In2PN (space group P-4m2), phosphorus-site germanium (GeP), on 1 of 8 sublattice sites by HSE03 (remark: doubtful) → cell spin magnetic moment 0.250 μB, maximum spin magnetic moment on a single atom 0.044 μB
nickel monoaluminide, (110)-oriented film, approx. thickness 8 Å, Ga instead of the outermost Al by PBEsol → theoretical VBM–CBM gap 0.00 eV
TiNiGe2 (space group Pmn21), (100) surface, 9.7 Å film by optB88-vdW → mean density of states in a window of roughly ±0.2 eV centred on E_F 0.557 states/eV per atom
Si2AsP, sheet by HSE03 (remark: doubtful) → electron affinity (EA) 3.69 eV
Zn3Si2GeP6 (space group P31m) by r2SCAN → atomic volume 19.4 Å³/atom
Sn3Si3Ge10 (space group Imm2) by LAK (remark: doubtful: it includes the strain energy of another functional's geometry) → E_f 0.07 eV atom⁻¹
HfZrSnS6, 2D slab by HSEsol → IP 7.13 eV
tungsten(VI) dioxydibromide (space group Pmma), 2D slab, 2-layer by rev-vdW-DF2 → electron affinity (EA) 6.26 eV
molybdenum sulfoselenide (space group P-3m1) by PBE+D3(BJ) → theoretical VBM–CBM gap 0.57 eV; vs lab value: MoSeS (P3m1): band gap 1.96 eV (film, 1 layer, 13 K, scanning tunnelling spectroscopy)
MoVS4 (space group P-6m2), molybdenum-site antimony (Sb_Mo), on 1 of 4 sublattice sites by PBE+D3(BJ) → mean density of states in a window of roughly ±0.4 eV centred on E_F 0.434 states/eV per atom, spin polarisation of the electronic states near the Fermi level -17.32 %, cell spin magnetic moment 2.794 μB, maximum spin magnetic moment on a single atom 0.700 μB
Ru2Ni2Cu(0 0 1) (space group C2/m), 10.8 Å thin film by PBEsol → work function φ 5.06 eV
NiAs-type MgTe (space group P63/mmc), neutral Te interstitial, 48-atom cell, Mg-rich by r2SCAN → E_form 4.42 eV
MgCdSn2O6 (space group R3) by LDA → theoretical VBM–CBM gap 1.83 eV
orthorhombic barium dichloride(0 0 1), 4.7 Å thin film by rev-vdW-DF2 → IP 7.90 eV
Nb2WMoSe8 (space group Pmm2), neutral tungsten self-interstitial (W_i), relative to the pure elements, supercell of 24 atoms by revTPSS (remark: doubtful: it includes the strain energy of another functional's geometry) → E_form 2.06 eV
Re3WS4Se4 (space group R3m) by rev-vdW-DF2 (remark: doubtful: it includes the strain energy of another functional's geometry) → E_f -0.40 eV atom⁻¹
Ga2AlAs2Sb(0 1 0) (space group Imm2), 10.3 Å thin film by PBEsol+D3(BJ) → IP 4.78 eV
ordered Ge0.5Si0.5O2(0 1 0) (space group P2_1/c), 4.3 Å thin film by PBEsol → avg. NN distance r_NN 1.741 Å, film thickness t from the outermost nuclear positions 4.011 Å, shortest nearest-neighbor distance 1.703 Å
Fe2CoPt (space group Immm) by r2SCAN → mean density of states in a window of roughly ±0.2 eV centred on E_F 0.623 states/eV per atom, Fermi velocity averaged over the Fermi surface 3.919 10⁵ m/s, spin polarisation of the electronic states near the Fermi level -61.72 %, maximum spin magnetic moment on a single atom 3.066 μB
hexagonal molybdenum(IV) telluride, neutral tellurium vacancy defect (VTe), biaxially strained by -2% in the (0001) plane, cell of 24 atoms by rev-vdW-DF2 → mean radial displacement of the defect's first coordination shell (positive outward) -0.097 Å, maximum host-atom displacement 0.123 Å
W2Mo2Se7Te (space group P3m1), neutral interstitial hydrogen (H_i), 36-atom host supercell by PBE+D3(BJ) → maximum host-atom displacement 0.063 Å
Si3CGe2 (space group I-4m2) by LDA → mean density of states in a window of roughly ±0.4 eV centred on E_F 0.128 states/eV per atom
ordered Si2.25Ge0.75N4 (space group P1), neutral nitrogen vacancy defect (VN) (site 3 of 16), relative to the pure elements, supercell of 28 atoms by PBE → E_form 5.34 eV
BaSrZr2O6 (space group I-42m) by PBEsol → atomic volume 14.2 Å³/atom
B2CTe (space group R3m), tellurium-site selenium (SeTe), on 1 of 7 sublattice sites by rVV10 (remark: doubtful) → energy of substitution -1.99 eV
1T-TaS2 (space group P-3m1) by LDA → E_f -1.22 eV atom⁻¹; vs lab value: TaS2 (phase not stated): formation enthalpy -354 kJ/mol (298.15 K)
HfZrTi2Si8 (space group Cm) by PBEsol → atomic volume 15.0 Å³/atom
HfSn2S6 (space group C2/m), 2D slab, 1-layer by PBE+D3(BJ) → theoretical lowest direct bandgap 1.541 eV
SnGeTe3Se, sheet by MACE-MPA-0 (machine-learned potential) → E_f -0.06 eV atom⁻¹
TiNbO4(1 0 0) (space group I-4m2), 7.9 Å thin film by PBE (remark: doubtful) → mean density of states in a window of roughly ±0.2 eV centred on E_F 0.277 states/eV per atom
WMoC2 (space group P-6m2), (11-20) surface, 7.2 Å film by BLYP (remark: doubtful) → mean density of states in a window of roughly ±0.2 eV centred on E_F 0.409 states/eV per atom
TiTaCAl (space group R3m), (11-20) surface, 9.2 Å film by PBE → work function φ 3.57 eV